Computed values

crystal, symmetry, system, functional, cell volume per atom [Å^3/atom], experimental value
trigonal CoCuIn3, "P3m1, No. 156", +2% biaxial strain parallel to (11-20), DFT-PBE, 19.2, -
rhombohedral CdHgSeTe, "R3m, No. 160", -, DFT-PBE, 33.3, -
cubic GdMg2, "Fd-3m, No. 227", -, DFT-PBEsol, 25.6, volume = 26.04 Å³/atom (diffraction)
monoclinic Cd3Se2SnTe2, "C2/m, No. 12", -, PET-OMAD-S (machine-learned potential), 25.6, -
tetragonal Ba2O6SnTi, "P4/mmm, No. 123", -1% biaxial strain parallel to (110), rigid-ion Morse (force field), 13.3, -
rhombohedral GeMgO6Ti2, "R3, No. 146", -, SevenNet-l3i5 (machine-learned potential), 11.4, -
monoclinic Gd2LiO6Ru, "P2_1/c, No. 14", -, PBE+U, 11.8, -
chalcopyrite copper indium diselenide, -, -, SevenNet-0 (machine-learned potential), 25.4, volume = 24.29 Å³/atom (diffraction)